Within optB88-vdW, alpha-MoHg2O4 (uniaxial strain ε = +2.4% along [001]) is found to have a calculated band gap of 1.6 eV. Within DFT-PBEsol, CsCl-type AlRu is found to have a calculated band gap of 0.0 eV. As measured, it has a band gap of 0 eV (metallic, no gap). TiN (biaxial ε∥ = +1.5%, (001) plane) was studied in PBE+D3(BJ)-ATM, where its calculated band gap equals 0.0 eV. When unstrained TiN (rock-salt (B1), Fm-3m) is measured, the band gap is 0 eV (a metal, no gap). CrAgCs2Cl6 (P-3m1) (uniaxial strain ε = +2% along [11-20]) was studied in DFT-PBE, where its calculated band gap equals 1.6 eV.